DFT results

With GGA-PBE, we obtain for the N_O defect in cuprite-type silver(I) oxide (1-in-8 replacement) (remark: doubtful: it includes the strain energy of another functional's geometry) a substitution energy of 2.92 eV.
With r²SCAN, we obtain for Ga substituting for Ge (site 2 of 4) in Si2GeN4 [P1] (1 in 4) (remark: doubtful: it includes the strain energy of another functional's geometry) a substitution energy of 1.31 eV.
With GGA-PBEsol, we obtain for the Ti_Nb defect (next to 6 P) in TaNbAsP [No. 25] (x_Ti = 25%) (remark: doubtful) a density of states within about 0.4 eV of the Fermi level of 0.326 states/eV per atom.
Calculations on vanadium incorporated on the tin sublattice in SnGe2O6 [No. 15] (1-in-4 replacement) with RPBE (remark: doubtful: it includes the strain energy of another functional's geometry) yield a substitution energy of -2.71 eV.
With r²SCAN, we obtain for a neutral H interstitial in sulvanite-type Cu3TaS4 [P-43m] (32-atom cell) a net spin moment of the cell of 1 μB and a largest spin moment on one atom of 0.390 μB.
As measured, Co (Fm-3m) has a mean surface energy of 2.282 J/m² (high temperature, near melting point). With PET-OMat-S (machine-learned potential), we obtain for the (111) surface of Co [Fm-3m] (12.0 Å film) a surface energy of 2.06 J/m².
With revPBE+D3(BJ), we obtain for the (11-20) facet of InN (indium nitride) (3.6-Å-thick slab) an ionization potential of 5.40 eV.
With r²SCAN, we obtain for the (110) facet of cubic potassium fluorosilicate (5.8-Å-thick slab) (remark: doubtful: it includes the strain energy of another functional's geometry) a surface energy of 0.21 J/m².
Calculations on the (110) facet of PtSn4 [No. 68] (8.4-Å-thick slab) with r²SCAN (remark: doubtful: it includes the strain energy of another functional's geometry) yield a surface energy of 0.58 J/m².
Calculations on TaNbP2 [No. 44] with GGA-PBEsol yield a bulk modulus of 211 GPa.
When ZnO (P63mc) is measured, the volume is 11.90 Å³/atom (293 K, diffraction). With GGA-PBEsol, we obtain for ZnO (zinc oxide) [No. 216] a volume of 11.8 Å³ per atom.
Calculations on the (0001) facet of Lu (lutetium) [No. 194] (16.4-Å-thick slab) with GGA-PBE yield a mean distance to the nearest neighbour of 3.384 Å, a distance between the film's outermost nuclei of 13.65 Å and a shortest distance between two atoms of 3.371 Å.
Calculations on the neutral V_Sc defect (site 1 of 2) in Y2Sc3N5 [No. 166] (30-atom supercell, referenced to the pure elements) with PW91 (remark: doubtful: it includes the strain energy of another functional's geometry) yield a defect formation energy of 9.67 eV.
Calculations on a sheet of BiSbTe3 [P2/m] (1 layer) with HSE06@PBE yield an ionization potential of 5.36 eV.
With MACE-MPA-0 (machine-learned potential), we obtain for Pd3Ru2PtSi3 [Amm2] (remark: doubtful: the cell and its end members may not have kept one structure) an energy of mixing from PdRuSi and PdPtSi in the P-62m structure of -9.426 meV/atom.
With PW91, we obtain for the (11-20) surface of Sn2GeSeTe2 [P3m1] (8.5 Å film) an ionization potential of 4.80 eV.